According to rSCAN, nickel has a density of states within about 0.2 eV of the Fermi energy of 1.253 states/eV per atom, a mean Fermi speed of 3.514 10⁵ m/s, a DOS spin polarization near EF of -77.19 % and a highest spin magnetic moment among all atomic sites of 0.809 μ_B. Experiment gives it an ordered moment of 0.62 μB (for Ni, neutron scattering).
According to HSE06@PBE, Sn7ZnSe8 (space group Cm) has a theoretical minimum direct band gap of 0.720 eV.
At the LAK level, NiCuAl5 (space group Cm) shows a theoretical energy gap of 0.00 eV.
At the PET-OMat-S (machine-learned potential) level, Mn2Fe3Ni3 (space group Pmm2) shows a mean atomic volume of 11.1 Å³/atom.
According to PBE+U, BaYV2O6 (space group P-1) has a mean atomic volume of 12.3 Å³/atom.
According to DFT (PBE), a two-dimensional crystal of hafnium disulfide (under an in-plane biaxial strain of +1.5%) has a conduction band minimum below the vacuum level of 5.02 eV.
According to DFT (PBEsol), In5P4As (space group R3m) (sheared by +4.5% between the [0001] and [1-100] axes) (remark: doubtful: the gap is so narrow that the bands may be inverted) has a hole effective mass mh* harmonically averaged over directions of 0.066 mₑ.
At the DFT (PBE) level, BaSrCr2O6 (space group Fm-3m) (+3% biaxial strain in the (001) plane, other dimensions held) shows a density of states within about 0.2 eV of the Fermi energy of 0.779 states/eV per atom and a highest spin magnetic moment among all atomic sites of 1.483 μ_B.
At the PBE+D3(BJ) level, MgSn3O4 (space group Cm) (+1.2% axial strain in the [001] direction) (remark: doubtful) shows an a-axis lattice constant of 5.174 Å.
According to DFT (PBE), GaAlP2 (space group P-4m2) has an a-axis lattice constant of 3.895 Å, a c lattice constant of 5.502 Å, a crystal density of 3.155 g/cm3 and an average nearest-neighbor distance of 2.382 Å.
According to PET-OMat-S (machine-learned potential), Cd2SSe (space group P-4m2) (+3% biaxial strain in the (001) plane) has a lowest zone-center optical phonon frequency (negative if imaginary) of 51.00 cm⁻¹.
According to DFT (PBE), ScAl2 (space group Fd-3m) (in the ErAl2 lattice) has a theoretical energy gap of 0.00 eV. As measured, unstrained ScAl2 (C15 (Cu2Mg type), Fd-3m) has a band gap of 0 eV (a metal, no gap).
According to GLLB-SC, silica (space group P6_222) (+0.5% axial strain in the [1-100] direction) has a me* of 0.57 mₑ. Measurements on SiO2 (amorphous) find an electron mass of 0.5 m_e (film, tunnelling effective mass, thermally grown thin oxide, Fowler-Nordheim tunnelling).
At the DFT (LDA) level, ScInN2 (space group R-3m) shows a mean atomic volume of 11.6 Å³/atom.
According to PET-MAD-S 1.6 (machine-learned potential), AlB4As5 (space group R3m) has a B0 of 109 GPa.
At the PET-MAD-S 1.6 (machine-learned potential) level, Ba2PtAuAs2 (space group P-6m2) (biaxially strained by +1.5% in the (11-20) plane) shows a mean atomic volume of 27.2 Å³/atom.
At the CHGNet 0.3.0 (machine-learned potential) level, SiGeC14 (space group Imm2) (biaxially strained by +1.5% in the (100) plane) shows an E_strain of 7.011 meV/atom and a mean in-plane stress (negative in compression) of 10.38 GPa.
At the GFN1-xTB (tight binding) level, In2GaAl2P5 (space group R3m) shows a lowest zone-center optical phonon frequency (negative if imaginary) of 37.81 cm⁻¹.
At the DFT (r2SCAN) level, Ni2AuSn (space group Fm-3m) shows a mean atomic volume of 14.4 Å³/atom.
According to MACE-MPA-0 (machine-learned potential), PbSi5 (space group P3m1) has a Hill-averaged shear modulus GH of 29.41 GPa, a Young's modulus (Voigt–Reuss–Hill average) of 77.32 GPa, a C11 of 109.5 GPa, a C12 of 44.24 GPa, a C13 of 48.19 GPa and a C33 of 127.9 GPa.
According to DFT (PBE), Fe2PtPd (space group I4/mmm) has a magnetization M of 1.71 μB/atom.
According to DFT (PBEsol), SiGe7 (space group P-43m) (+0.8% biaxial strain in the (111) plane) has a mean atomic volume of 22.9 Å³/atom.
According to DFT (PBEsol), NbMo3N4 (space group P6_3mc) (at 5 gigapascals) has a density of states within about 0.4 eV of the Fermi energy of 0.440 states/eV per atom.
At the DFT (PBEsol) level, HfSi3O8 (space group C222) shows a mean atomic volume of 9.9 Å³/atom.
According to optB88-vdW, Mo3ReS8 (space group P-6m2) (at 0.5 GPa) has a density of states within about 0.4 eV of the Fermi energy of 0.255 states/eV per atom.
According to DFT (PBE), cadmium telluride (space group P6_3/mmc) (in the MnTe lattice) has a theoretical energy gap of 0.00 eV. When unstrained CdTe (F-43m) is measured, the band gap is 1.56 eV (bulk).
At the GFN1-xTB (tight binding) level, CoNi3Si8 (space group Cmmm) (+0.5% biaxial strain in the (001) plane) shows an E_strain of 0.270 meV/atom and a mean in-plane stress (negative in compression) of 0.713 GPa.
At the DFT (LDA) level, GeSi5N8 (space group I-4) (biaxially strained by +2% in the (110) plane) (remark: doubtful) shows a hole effective mass mh* harmonically averaged over directions of 1.325 mₑ.
According to DFT (LDA), ScGe2SbSe5 (space group P3m1) (biaxially strained by -2.25% in the (0001) plane) has a theoretical minimum direct band gap of 0.683 eV.
At the DFT (r2SCAN) level, a two-dimensional crystal of tin monoxide (remark: doubtful) shows a hole effective mass mh* harmonically averaged over directions of 5.411 mₑ.
According to DFT (PBE), gallium(II) sulfide (space group R3m) has a me* of 0.43 mₑ.
According to DFT (LDA), cubic perovskite BaNbO3 (space group Pm-3m) has a mean atomic volume of 13.3 Å³/atom. In the lab, it shows a volume of 13.18 Å³/atom (diffraction).